DFT results

We ran TASK on monoclinic InAlS3 [Cm] and found that its reciprocal of the direction-averaged inverse hole effective mass is 0.828 mₑ.

In experiments on unstrained CsPbBr3 (Pnma), the hole mass is 0.26 m_e (angle-resolved photoelectron spectroscopy). We ran GGA-PBEsol on cubic CsPbBr3 [Pm-3m] (-1.6% uniaxial strain along [111]) and found that its reciprocal of the direction-averaged inverse hole effective mass is 0.132 mₑ, its ΔE vs. the undeformed cell is 0.393 meV/atom and its uniaxial tensile stress (negative in compression) is -0.186 GPa.

We ran GGA-PBEsol on trigonal InSc2N3 [P3m1] (in the unit cell of InGa2N3) and found that its mean distance to the closest neighbouring atom is 2.008 angstrom and its average distance from the Sc site to its 4 nearest neighbors is 2.004 angstrom.

When α-Sn [Fd-3m] (+1.5% biaxial strain in the (001) plane, other dimensions held) is calculated with r²SCAN, the density of states within about 0.2 eV of the Fermi energy is 0.042 states/eV per atom, the ΔE vs. the undeformed cell is 4.649 meV/atom and the average in-plane stress (tensile positive) is 1.345 GPa.

We ran TPSS on MnPtS2 [C2/m] and found that its magnetic moment per atom is 0.0 μB per atom.

We ran GGA-PBEsol on rhombohedral ScGaAl2O6 [R3] (R3 chemical order, 50% hetero-pairs) and found that its electron effective mass m* is 0.45 mₑ.

We ran MACE-MPA-0+D3(BJ) (machine-learned potential) on tetragonal ordered In0.25Ga0.25Al0.5N [P-42m] and found that its volume per atom is 12 Å³/atom.

We ran MACE-MPA-0 (machine-learned potential) on rhombohedral MgCr4O8 [R-3m] and found that its volume per atom is 11 Å³/atom.

We ran GGA-PBE on orthorhombic ordered SnHf0.5Ti0.5O3 [Pmm2] and found that its calculated minimum direct band gap is 1.615 eV.

When trigonal Pb2Si4C3Ge3 [P3m1] is calculated with SevenNet-0 (machine-learned potential) (remark: doubtful: it includes the strain energy of another functional's geometry), the formation enthalpy is 0.5 eV atom⁻¹.

When monoclinic H4MgO2Cl2 [C2/m] (in the unit cell of H4FeO2Cl2) is calculated with GGA-PBE, the mean distance to the closest neighbouring atom is 1.376 angstrom and the average distance from the Mg site to its 2 nearest neighbors is 2.047 angstrom.

We ran PET-OMat-S (machine-learned potential) on orthorhombic ordered Zr0.5Ti0.5Si [Pmn2_1] (+2.4% biaxial strain in (001), no Poisson relaxation) and found that its ΔE vs. the undeformed cell is 18.50 meV/atom and its average in-plane stress (tensile positive) is 7.136 GPa.

When hedenbergite (CaFeSi2O6) (ferromagnetic order) is calculated with GGA-PBEsol, the magnetic moment per atom is 0.4 μB per atom.

We ran PET-OMat-S (machine-learned potential) on YFe2Si2 [I4/mmm] and found that its volume per atom is 15 Å³/atom.

We ran GGA-PBEsol on hexagonal LaRu3GeSi [P-6c2] and found that its lattice parameter a is 5.600 angstrom, its c-axis length is 7.364 angstrom, its calculated density is 9.014 g/cm3 and its mean distance to the closest neighbouring atom is 2.574 angstrom.

When zinc blende GaBi is calculated with SCAN, the volume per atom is 31 Å³/atom.

When orthorhombic ordered Al0.25In0.25Ga0.5P0.75As0.25 [Ima2] is calculated with rSCAN (remark: doubtful: it includes the strain energy of another functional's geometry), the total energy with respect to the Pm-ordered phase is -6.561 meV/atom.

When Ga3AlAs4 [P3m1] (+1.2% uniaxial strain along [0001]) is calculated with r²SCAN, the lowest ω_opt(Γ) (< 0 if imaginary) is 55.45 cm-1.

When rhombohedral BiS3 [R3m] is calculated with PBE+D4, the density of states within about 0.2 eV of the Fermi energy is 0.547 states/eV per atom and the mean carrier speed at the Fermi energy is 3.958 10⁵ m/s.

When monoclinic LiGaS2 [P2_1] is calculated with GGA-PBEsol, the shortest Ga nearest-neighbour distance is 2.204 angstrom and the distance from Ga to its farthest first-shell neighbor is 2.392 angstrom.

When trigonal Si3CGe2 [P3m1] ((0001) biaxial strain, ε = +2.25%) is calculated with GGA-PBEsol (remark: doubtful), the density of states within about 0.2 eV of the Fermi energy is 0.111 states/eV per atom.

As measured, SiC (3C, F-43m) has a smallest direct gap of 6.0 eV (298 K). We ran PW91 on 6H-SiC and found that its calculated minimum direct band gap is 3.141 eV.

We ran PET-OMat-S (machine-learned potential) on TaW3N4 [P-3m1] and found that its incompressibility is 353 GPa.

We ran r²SCAN on tetragonal Sr2NbRuO6 [P4/mbm] and found that its density of states within about 0.4 eV of the Fermi energy is 0.207 states/eV per atom, its spin polarisation near the Fermi level is -73.35 % and its maximum spin magnetic moment on a single atom is 0.920 μ_B.

Experiment gives TiFe (Pm-3m) at ambient pressure a volume of 13.18 Å³/atom (diffraction). We ran GGA-PBE on cubic TiFe [Pm-3m] (under 4 GPa) and found that its volume per atom is 13 Å³/atom.

We ran CHGNet 0.3.0 (machine-learned potential) on tetragonal NaBi [P4/mmm] (remark: without LO-TO splitting) and found that its ω_max(Γ) is 95 cm-1.

When In2GaP3 [Imm2] (-1.6% uniaxial strain along [001]) is calculated with PET-OMat-S (machine-learned potential), the volume per atom is 24 Å³/atom.

We ran GGA-PBEsol on tetragonal ordered W0.5Mo0.5O3 [P4mm] (under 3 GPa) and found that its lattice parameter a is 5.284 angstrom, its c-axis length is 3.919 angstrom, its calculated density is 5.704 g/cm3, its mean distance to the closest neighbouring atom is 1.813 angstrom, its distance from O to its farthest first-shell neighbor is 1.893 angstrom and its volumetric change is -1.884 %.

We ran GGA-PBEsol on HfNb2N3 [P-3m1] (on the lattice of TiNb2N3) and found that its density of states within about 0.2 eV of the Fermi energy is 0.368 states/eV per atom.

We ran PBE+U on orthorhombic EuCo5As3 [Cmcm] and found that its maximum spin magnetic moment on a single atom is 6.710 μ_B.

We ran GGA-PBEsol on orthorhombic Hf2Mo2CN [Cmmm] ((010) biaxial strain, ε = +1%) and found that its lattice parameter a is 7.042 angstrom, its lattice constant b is 7.532 angstrom, its c-axis length is 3.143 angstrom, its calculated density is 11.45 g/cm3, its mean distance to the closest neighbouring atom is 2.139 angstrom and its shortest Mo nearest-neighbour distance is 2.106 angstrom.

In the lab, Al (Fm-3m) shows a volume of 16.60 Å³/atom (diffraction). We ran r²SCAN on cubic Al [Im-3m] and found that its volume per atom is 16 Å³/atom.